Simulation summary

Calculations on orthorhombic MoTiN2 (space group Pmm2) (keeping the CrMoN2 lattice) with PBEsol yield a mean distance to the nearest neighbour of 2.079 Å and a mean distance from the Ti site to its 6 nearest neighbours of 2.080 Å.
With GFN1-xTB (tight binding), we obtain for hexagonal InN (indium nitride) (space group P-6m2) a volume of 15.2 Å³ per atom. In the lab, InN (P63mc) shows a volume of 15.39 Å³/atom (diffraction).
Calculations on trigonal Sn4C3Ge (space group P3m1) (+1.5% (11-20) biaxial strain, out-of-plane dimension fixed) with PBEsol yield a mean distance to the nearest neighbour of 2.260 Å, a shortest distance from C to its first shell of neighbours of 2.204 Å and a longest distance from C to its first shell of neighbours of 2.251 Å.
Calculations on trigonal Mg3SSeTe (space group P3m1) with HSE06 yield a calculated smallest direct gap of 2.257 eV.
Calculations on rhombohedral TiMg2SiO6 (space group R3) (-3% [1-100] uniaxial strain, lateral dimensions fixed) with rigid-ion Morse (force field) yield an energy relative to the unstrained cell of 10.46 meV/atom and a uniaxial stress, positive in tension of -11.70 GPa.
Calculations on trigonal AlIn2Sb3 (space group P-3m1) with SevenNet-l3i5 (machine-learned potential) yield a volume of 27.4 Å³ per atom.
Calculations on MnTe (space group P63/mmc) (+0.5% biaxial strain in the (11-20) plane) with PBEsol yield a strain normal to the (11-20) plane of -0.306 %.
Calculations on GaInAsSb (space group P3m1) (+1.5% biaxial strain in the (0001) plane) with PBE yield a volume of 30.6 Å³ per atom.
Calculations on monoclinic Ni4Fe3Mn (space group P2/m) (under biaxial strain of -1.5% in the (001) plane) with AM05 yield a magnetic moment of 1.39 μB per atom.
Calculations on cubic Cr4MgO8 (space group F-43m) (non-spin-polarized) with PBEsol (remark: doubtful) yield a density of states within about 0.4 eV of the Fermi level of 0.561 states/eV per atom.
Calculations on FeCoPtNi (space group Pmmm) (+1.5% biaxial strain in the (001) plane, other dimensions held) with PBE yield a density of states within about 0.2 eV of the Fermi level of 0.776 states/eV per atom, a mean Fermi velocity of 3.289 10⁵ m/s, a spin polarisation near the Fermi level of -58.00 %, a largest spin moment on one atom of 3.011 μB, an energy relative to the unstrained cell of 6.801 meV/atom and a mean in-plane stress, positive in tension of 6.504 GPa.
With PBE, we obtain for chalcopyrite-type zinc silicon phosphide (keeping the ZnGeP2 lattice) a hole mass (harmonic mean over directions) of 0.265 m_e. Measurements on unstrained ZnSiP2 (I-42d) find a hole mass of 0.4 m_e.
Calculations on cubic NiFe7 (space group Im-3m) (+1.6% (111) biaxial strain, out-of-plane dimension fixed) with PBE yield a magnetic moment of 2.34 μB per atom.
With HSE06@PBE, we obtain for orthorhombic SiC3 (space group Imm2) (+3% [100] uniaxial strain, lateral dimensions fixed) a calculated band gap of 1.76 eV.
With PBEsol, we obtain for orthorhombic ordered In0.5Al0.5P0.25As0.75 (space group Pmm2) a volume of 24.7 Å³ per atom.
With PBEsol, we obtain for hexagonal NbTaCN (space group P-6) a density of states within about 0.4 eV of the Fermi level of 0.405 states/eV per atom.